{"formula": "Ge3Si11C2", "sg": "Cm", "xc": "optB88-vdW", "density of states within about 0.4 eV of the Fermi energy [states/eV per atom]": 0.111}
{"formula": "wurtzite BP", "xc": "HSE06@PBE", "calculated band-gap energy [eV]": 1.76, "observed": "BP (F-43m): band gap = 2.0 eV (300 K)"}